First-principles data

[PBE0@PBE] CdPbSeTe (P3m1, No. 156): computed electronic band gap = 1.8 eV
[LDA] Al₂InScN₄ (I4̄, No. 82), uniaxial strain ∥ [001]: -1.2%: computed electronic band gap = 2.6 eV
[PBEsol] PbBaN₂C₂S₂Cl₂ (Pm, No. 6), uniaxial strain ∥ [010]: -2.4%: computed electronic band gap = 2.9 eV
[LDA] AlZn (Pm3̄m, No. 221): computed electronic band gap = 0.0 eV
[r2SCAN] ordered In₀.₂₅Ga₀.₇₅N (P4̄m2, No. 115), +2.4% (001) biaxial strain: computed electronic band gap = 1.2 eV; vs measured: In0.25Ga0.75N (alloy, P63mc): band gap = 2.55 eV (film, 105 nm, 295 K, optical transmission)
[HSE06] SnHfS₂Se₂, sheet: computed electronic band gap = 0.5 eV
[HSE03] Ti₂SiGeO₈ (Imm2, No. 44): computed electronic band gap = 2.9 eV
[PBE0@PBE] Sn₂LaNaO₆ (P4/mmm, No. 123): computed electronic band gap = 4.0 eV